First-principles data

Q: What does BEEF-vdW give for chalcopyrite ZnGeAs2 (I-42d)?
A: The volume is 24.0 Å³ per atom.
When ZnGeAs2 (I-42d) is measured, the volume is 22.40 Å³/atom (diffraction).